Calculated properties

Gd2TeSe2 (space group Immm) was studied in r2SCAN+rVV10, where its computed least direct gap equals 1.70 eV. Experimentally, C1 Cl1 N1 (Pmmn) has a volume of 21.63 Å³/atom (diffraction). C1 Cl1 N1 (space group Pmmn) was studied in r2SCAN+D4, where its volume equals 20 Å³/atom. As2 Ba1 Li1 Na1 Zn1 (space group C2/m) (nonmagnetic calculation) was studied in DFT-PBE, where its volume equals 26 Å³/atom. Within DFT (r2SCAN), Cs2AgAuO2 (cesium silver gold oxide) (space group Imm2) is found to have a formation energy of -0.9 eV/atom.